We ran DFT-HSE06 on Te incorporated on the P sublattice (site 3 of 10) in BaSi7P10 (P1) (site fraction 1/20) (remark: doubtful: it includes the strain energy of another functional's geometry) and found that its energy of substitution is 1.63 eV.
When the (010) surface of Pd3As2 (Ibam) (10.2 Å film) is calculated with DFT-r2SCAN, the average nearest-neighbor distance is 2.447 angstrom, the distance between the top and bottom atomic planes of the slab is 8.029 angstrom and the shortest interatomic distance is 2.401 angstrom.
We ran r2SCAN+D3(BJ) on a two-dimensional crystal of ZrTi2Sn2S10 (zirconium titanium tin sulfide) (C2/m) (2-layer stack) and found that its E_vac − E_CBM is 5.89 eV.
We ran r2SCAN+D3(BJ)+SOC on PtSe4 (platinum selenide) (P21/c) (remark: doubtful: it includes the strain energy of another functional's geometry) and found that its heat of formation is -0.19 eV atom⁻¹.
We ran SCAN+rVV10 on CdHg2STe2 (Imm2) (remark: doubtful: it includes the strain energy of another functional's geometry) and found that its heat of formation is -0.27 eV atom⁻¹.
We ran DFT-HSE06 on the (10-10) surface of La2RuCo3 (P63/mmc) (8.9 Å film) and found that its net spin moment is 0.87 Bohr magnetons per atom.
When SrAl2H2 (P-3m1) is calculated with DFT-PBEsol, the unit cell dimension a is 4.505 angstrom, the c-axis length is 4.541 angstrom, the ρ_calc is 2.987 g cm⁻³, the average nearest-neighbor distance is 1.909 angstrom and the shortest interatomic distance is 1.729 angstrom. Experimentally, SrAl2H2 (P-3m1) has a = 4.525, c = 4.721 Å (diffraction).
When a neutral Hg-on-Mg antisite defect in MgHg3Se2Te2 (Cmm2) (32-site supercell) is calculated with HISS+SOC, the computed widest DOS gap near the Fermi level E_F is 0.529 eV and the computed occupied-unoccupied gap is 0.529 eV.
When the intermetallic FeCo5 (0 1 0) surface (Cmmm) (thickness t = 5.3 Å) is calculated with DFT-HSE06, the mean density of states in a window of roughly ±0.2 eV centred on E_F is 0.312 states/eV per atom, the DOS spin polarization near E_F is -18.46 % and the max. atomic spin moment m_s is 3.280 Bohr magnetons.
When the intermetallic La5In3 (1 0 1) surface (I4/mcm) (thickness t = 5.5 Å) is calculated with DFT-HSE06 (remark: doubtful: it includes the strain energy of another functional's geometry), the γ_surf is 0.79 J/m2.
When intermetallic RhCu5 (Cmmm) is calculated with r2SCAN+SOC (remark: doubtful: it includes the strain energy of another functional's geometry), the heat of formation is 0.01 eV atom⁻¹.
When a neutral Bi vacancy in IrBiO4 (P-1) (36-atom cell) is calculated with optPBE-vdW, the mean density of states in a window of roughly ±0.4 eV centred on E_F is 0.640 states/eV per atom.
When the (001) surface of Cu2Al (I41/amd) (5.6 Å film) is calculated with DFT-HSE06, the mean density of states in a window of roughly ±0.2 eV centred on E_F is 0.332 states/eV per atom.
We ran OFR2 on a neutral Ge vacancy defect (next to 4 Si) in Si5Ge2Sn3 (Imm2) (30-atom host supercell, chemical potentials taken from the elemental phases) (remark: doubtful: it includes the strain energy of another functional's geometry) and found that its energy of formation is 3.53 eV.
We ran DFT-r2SCAN on Zr substituting for V (12-fold site) in V5Se4 (I4/m) (1 in 15) and found that its mean density of states in a window of roughly ±0.4 eV centred on E_F is 0.705 states/eV per atom.
We ran PET-MAD-S 1.6 (machine-learned potential) on Nb2WSe2S4 (Cm) (remark: doubtful: it includes the strain energy of another functional's geometry) and found that its ΔE_mix vs. C2/m Nb2WSe6 and C2/m Nb2WS6 is -0.664 meV/atom.
When the GaAl2As2Sb (0 1 0) surface (Imm2) (thickness t = 6.2 Å) is calculated with DFT-HSE06, the computed E_g is 0.43 eV.
When the (010) surface of In3Ga2As3Sb2 (Imm2) (4.3 Å film) is calculated with DFT-r2SCAN, the average nearest-neighbor distance is 2.567 angstrom, the distance between the top and bottom atomic planes of the slab is 3.579 angstrom and the shortest interatomic distance is 2.390 angstrom.
When the intermetallic Cr6Rh5Pt (0 0 1) surface (Immm) (thickness t = 5.6 Å) is calculated with DFT-r2SCAN, the net spin moment is 1.67 Bohr magnetons per atom.
We ran PBEsol+SOC on Cd incorporated on the Mg sublattice in intermetallic Mg2LaPd (Cmcm) (site fraction 1/12) and found that its mean density of states in a window of roughly ±0.4 eV centred on E_F is 0.572 states/eV per atom.
We ran DFT-PBEsol on a (0 1 0) slab of ZrMoN2 (zirconium molybdenum nitride) (Pnma) (thickness t = 7.6 Å) and found that its WF is 3.80 eV.
We ran DFT-r2SCAN on a neutral Sb vacancy defect (site 1 of 3) in Sr2MgIr3Sb4 (strontium magnesium iridium antimonide) (P-4m2) (30-atom host supercell, chemical potentials taken from the elemental phases) and found that its energy of formation is 2.48 eV.
When TaTi5C4Si2 (P-3m1) is calculated with optB88-vdW, the mean density of states in a window of roughly ±0.4 eV centred on E_F is 0.329 states/eV per atom.
We ran DFT-PBEsol on a neutral Au-on-Zn antisite defect in Zr3RhNiAuZn3 (P3) (27-site supercell) and found that its mean density of states in a window of roughly ±0.4 eV centred on E_F is 0.651 states/eV per atom.